First-principles data

Q: What does PBE+U give for CsVMo2O8 in P-3m1, no. 164?
A: The maximum local spin moment is 1.764 μ_B.

Task: estimate the MACE-MPA-0 (machine-learned potential) result for NiAs-type CrSb.
Answer: formation energy 0.1 eV atom⁻¹
When it is measured, the formation enthalpy is -0.031 eV per atom (give or take 0.028, at 298 K, by direct synthesis calorimetry).

Q: What does PET-OMAD-S (machine-learned potential) give for KYAg10 in P6/mmm, no. 191 (-0.8% uniaxial strain along [1-100])?
A: The volume is 20 Å³ per atom.

Q: What does GGA-PBEsol give for TiTaC2 in Pmm2, no. 25?
A: The formation energy is -0.2 eV atom⁻¹.